compound  space group  case  theory  remark  result  measured
TaAlPb2O6  Pmm2  -  HISS  -  computed band gap 3.3 eV  -
CrTaSiC3  P3m1  -  HISS  -  computed band gap 0.0 eV  -
CuCsC2  P4/mmm  in the RbCuC2 lattice  SCAN  -  computed band gap 1.5 eV  -
ordered Si0.5Sn0.5  P-6m2  +2% biaxial strain in (0001), no Poisson relaxation  DFT-r2SCAN  -  mean nearest-neighbour distance 2.513 Å; minimum distance from Si to its nearest neighbors 2.384 Å; distance from silicon to the furthest atom in its first coordination sphere 2.641 Å  -
Cu2SnS3  Cc  -  DFT-PBEsol  -  atomic volume 20 Å^3/atom  volume = 20.06 Å³/atom (293 K, diffraction)
Ti2N2O  Fmmm  -  DFT-r2SCAN  -  static εr 29  -
Cd3ZnSe3Te  Pm  -1.6% biaxial strain in the (010) plane  DFT-r2SCAN  -  strain energy 3.394 meV per atom; average in-plane normal stress (+ tensile, − compressive) -1.163 GPa  -
NiAl4Si  P4/mmm  -  PET-OMat-S (machine-learned potential)  -  Hill-averaged shear modulus GH 39.27 GPa; VRH Young's modulus 103.1 GPa; elastic stiffness constant C11 146.2 GPa; elastic stiffness constant C12 69.79 GPa; elastic stiffness constant C13 66.02 GPa; elastic stiffness constant C33 131.6 GPa  -
Pd2W  Immm  -  DFT-PBEsol  without LO-TO splitting  top zone-centre optical mode 228 cm^-1  -
VZr2HfN4  P-6m2  -  r²SCAN+SOC  -  atomic volume 11 Å^3/atom  -
VAg3Te4  P-43m  -  DFT-HSE06  without LO-TO splitting  top zone-centre optical mode 269 cm^-1  -
In6NP4As  R3  +2% biaxial strain parallel to (0001)  DFT-r2SCAN  -  strain perpendicular to the (0001) plane -1.101 %  -